Computed values

With SevenNet-l3i5 (machine-learned potential), we obtain for a neutral missing N atom (VN) (site 1 of 2) in phenacite-type Ge3N4 (N-rich case, periodic cell with 28 atoms) a ΔEf of 2.10 eV. When GaP (F-43m) is measured, the volume is 20.24 Å³/atom (diffraction). With PET-OMAD-S (machine-learned potential), we obtain for zinc-blende GaP [F-43m] a cell volume per atom of 20.1 A^3/atom.